Ge15Si8 [Pm-3n, cubic] / the study of doping limits (r2SCAN+rVV10, against HSE06's band edges) / p-type doping limit above the valence-band top -0.29 eV / n-type doping limit below the conduction-band bottom -0.44 eV / higher doping limit -0.29 eV
Mn3BaKAs3 [P4/nmm, tetragonal] / r2SCAN+rVV10 / bulk modulus 42 GPa
Mo12Ir3Bi5O48 [P1, triclinic] / DFT-r2SCAN / density 4.58 g/cm³ / cohesive energy 5.28 eV/atom
TlAsF6 [R-3m] / DFT-r2SCAN / mean surface energy of the equilibrium shape 0.12 J/m² / flatness of the equilibrium shape 1 / elongation of the equilibrium shape 1.41 / formation energy of a 5 nm particle -2.318 eV per atom
Be2GaGe2N5 [Cmc21] / DFT-r2SCAN / net magnetic moment 0.00 μB/atom
Bi2OS2 [Pnma, orthorhombic] / DFT-HSE06 / calculated least direct gap 1.94 eV; vs experiment: Bi2OS2 (tetragonal layered, CeOBiS2 type, P4/nmm): band gap = 0.99 eV (powder, diffuse reflectance)
Zr10As11 [P-6m2, hexagonal] / DFT-r2SCAN / mean surface energy of the equilibrium shape 0.45 J/m² / share of the equilibrium shape on its main form of face 73 % / flatness of the equilibrium shape 5.05 / elongation of the equilibrium shape 1 / sphericity of the equilibrium shape 0.60 / formation energy of a 5 nm particle -1.107 eV per atom
Ti2YLaS6 [P2_1/m, monoclinic] / DFT-r2SCAN / largest atomic moment 0.75 μB / magnetisation 0.00 T / lead of parallel spins over the best other order -12 meV per magnetic atom
ordered TiGe0.5Si0.5 [P2_1/m, monoclinic] / DFT-r2SCAN / shear modulus 91 GPa / Young's modulus 227 GPa
ScAg3Sb2S6 [R-3, rhombohedral], (10-14) slab / DFT-r2SCAN / surface energy 0.37 J/m2
SnPdPr2O7 [Imma, orthorhombic] / DFT-PBEsol (remark: 4f moments left out) / net magnetic moment 0.00 μB/atom
YPd2Cu6Au4 [Immm], (010) surface / DFT-r2SCAN / surface energy 1.30 J/m2
BiLa2O2 [P2_1/c, monoclinic] / DFT-r2SCAN / net magnetic moment 0.00 μB/atom
CsBa2Pu2O6F [Cmcm], (100) surface, slab: large / the study of adsorption in HSE06+D4 (starting from r2SCAN+rVV10's structures) / adsorption energy of CO by HSE06+D4 -0.50 eV
BaAgCuTe2 [Pnma] / HSE06+D3 / volume 26.4 Å³/atom
In4NaK2RbO8 [R-3m, rhombohedral] / r2SCANh / volume 14.1 Å³/atom